Calculated properties

We ran scalar-relativistic ωB97M-V on an isolated pair of neutral Si and Br atoms (lowest electronic state found, relative to the separate atoms) (remark: not checked against measurements) and found that its V(r = 0.5 Å) is 1007.5 eV, its V(r = 0.6 Å) is 571.6 eV, its V(r = 0.7 Å) is 334.4 eV, its V(r = 0.8 Å) is 208.7 eV, its V(r = 0.9 Å) is 137.0 eV and its V(r = 1 Å) is 92.31 eV.
When bis(ethylbenzene)molybdenum adsorbed on a full inhibitor layer of pyridine (bound by pyridine → C5H4N* + ½ H2; 4.7 per nm²), less one molecule per cell, on clean tungsten (110) surface (1.48 nm² cell) is calculated with transition-state theory on optB88-vdW//r2SCAN+rVV10 (remark: not checked against measurements; a structure isn't fully relaxed; with estimated vibrations), the activation energy for molecular desorption from the Arrhenius equation at 250 °C is 1.17 eV, the log10 of the rate coefficient for molecular desorption in s⁻¹ at 150 °C is 4.5, the log10 of the rate coefficient for molecular desorption in s⁻¹ at 250 °C is 7.2 and the log10 of the rate coefficient for molecular desorption in s⁻¹ at 350 °C is 9.0.
When [Pd(NH₂OH)₂(H₂O)₂]²⁺(aq) (square planar, singlet, ligand bound by 2 amine N, protonated at O on N ×2; ligand, in any protonation state: hydroxylamine) is calculated with ωB97M-V/SMD//B3LYP-D4 with no outer waters, the E_HOMO is -10.543 eV, the E_LUMO (possibly a diffuse state) is -0.448 eV, the Gibbs energy of solvation in a continuum solvent is -912.0 kJ/mol and the μ about the COM is 5.71 D.
We ran r2SCAN on Al2CuMg (space group Cmcm) and found that its lattice parameter a is 3.980 Å, its b lattice parameter is 9.2258 Å and its lattice parameter c is 7.0678 Å. Measurements on Al2CuMg (Cmcm) find a = 4.012, b = 9.265, c = 7.124 Å (diffraction, on the paper's own axes).
We ran PBEsol on cubic rocksalt (B1) AlN with 83.3% gallium substitution on the cation sublattice (stress-free, one quasi-random Ga40Al8N48 cell) (remark: the same calculation in r2SCAN+rVV10 missed its lab check) and found that its energy relative to the wurtzite-type (B4) structure is 773.0 meV per formula unit.
We ran PBEsol on r2SCAN geometries on the twin-like I3 (T2) stacking fault on (0001) planes in hexagonal Ti (space group #194) (remark: not checked against measurements) and found that its fault energy per unit area is 384 mJ/m².
When the reaction O-H* + Zr(NEtMe)4 → O-Zr(NEtMe)3* + HNEtMe (first ligand exchange) on α-cristobalite SiO2(101) with 4.9 single silanols per nm² (1.63 nm² cell) is calculated with RPBE//r2SCAN+rVV10 (remark: not checked against measurements), the reaction energy ΔE, separated reactants → separated products, at the most favorable site found is -0.71 eV.
We ran r2SCAN on an O atom (bonded to 3 In; 3.78 Å from the defect) at interstitial H (charge +1; as a hydroxyl; nearest metals In at 2.6 Å, In at 2.8 Å, In at 2.9 Å, In at 3.2 Å and In at 3.3 Å) in amorphous form of In₂O₃ (remark: such values missed their lab check; a learned potential made the glass) and found that its ¹⁷O C_Q is 5.14 MHz and its quadrupole asymmetry parameter η is 0.36.
When an O atom (bonded to 1 In and 2 Ga at 1.85 to 2.15 Å) in amorphous In-Ga-Zn oxide (In:Ga:Zn = 2:2:1) (defect-free, quenched sample 5) is calculated with HSE06 on r2SCAN geometries (remark: such values missed their lab check; a learned potential made the glass), the ¹⁷O C_Q is 5.65 MHz.
When Hf at the Cu(111)/TiN(111) coincidence interface with N-terminated TiN (one solute atom per 0.66 nm², matched at 4:3 surface cells, rotated by 30°, TiN strained by -2.4% and -2.4%) is calculated with RPBE (remark: not checked against measurements; an idealized interface, with no sites tried inside the TiN; the two sides sheared, so it depends on the coverage), the segregation energy at the preferred site with respect to the substitutional position in bulk Cu (negative = exothermic) is -2.77 eV.
We ran HSE06 on r2SCAN+rVV10 geometries on a coherent periodic TiO₂/HfO₂ multilayer in the anatase structure with (001)-oriented layers (1 and 1 cation planes in turn, stress-free, space group C2) (remark: not checked against measurements) and found that its calculated bandgap energy is 4.07 eV.
We ran ωB97M-V/SMD//B3LYP-D4 on the aqueous cleavage of the Si-O bond of Si(OCH2CH3)3-OCH2CH3 by water (3 further explicit waters, in pure water, associative path) (remark: this method missed its lab check) and found that its Eel(product complex) − Eel(separated reactants) is -47.7 kJ/mol.
We ran transition-state theory on optB88-vdW//r2SCAN+rVV10 on the reaction N-H* + Ru(cymene)(chd) → N-Ru(cymene)(chd·H)* (Ru(cymene)(chd) = (1,3-cyclohexadiene)(p-cymene)ruthenium) at a full inhibitor layer of acetylacetone (enol) (bound by Hacac + NH2* → C5H7O2* + NH3; 3.4 per nm²) on a-Si₃N₄ with 4.3 NH₂/nm² and 4.3 NH/nm² (1.16 nm² cell, gas at 10 Pa) (remark: not checked against measurements; from a constrained structure, not a true saddle; its edge-sharing tetrahedra may be unusually reactive; one patch of a glass that a learned potential made; the final products' energy is unknown; the slab has a lower form; with estimated vibrations) and found that its log10 of net reaction events per site per second at 150 °C, disregarding competing reactions is -59.6, its log10 of net reaction events per site per second at 250 °C, disregarding competing reactions is -48.4 and its log10 of net reaction events per site per second at 350 °C, disregarding competing reactions is -40.7.
We ran r2SCAN-D4/SMD//B3LYP-D4 on the aqueous HF + H₃O⁺ etch step on an oxidized Sn nitride surface (cluster Sn(OH)₃-NHSn(OH)₃, Sn-N bond broken) (3 further explicit waters, etchant at 1 mol/L, its parts already together, a path on which the metal first binds the new group) (remark: this method missed its lab check; the metal has fewer neighbors than in many solids, so may react far more easily than its film; the metal may hold too few waters; ωB97M-V's barriers on metals are below measured ones; forms with a further bridge, which can be much lower, were left out) and found that its activation free energy at 25 °C (largest rise from the reactants or any earlier minimum) is 82.6 kJ/mol and its log10(k_Eyring/s⁻¹) per bond at 25 °C with 1 mol/L pre-associated etchant is -1.7.
When wurtzite-type GaN with scandium on 33.3% of the cation sites, filling adjoining basal planes sequentially (stress-free, Ga32Sc16N48 cell) is calculated with r2SCAN+rVV10, the lattice parameter a is 3.279 Å and the lattice constant c is 5.280 Å.
We ran PBEsol with a finer k-mesh on r2SCAN+rVV10 geometries on a short-circuited Cu(110)/Hf₀.₅Zr₀.₅O₂(001)/Cu(110) capacitor with a polar Pca2_1 film (8 cation planes thick, ordered alloy, fcc Cu strained to fit the film, abrupt single-domain model, polarization counted from cubic fluorite) (remark: the same calculation in HSE06 missed its lab check) and found that its Schottky barrier for electrons ΦBn (P away from the contact) is 1.68 eV, its Φn (P pointing toward the interface) is 1.78 eV, its p-type SBH (polarization away from the interface) is 2.35 eV and its hole injection barrier at the electrode to which the polarization points is 2.25 eV.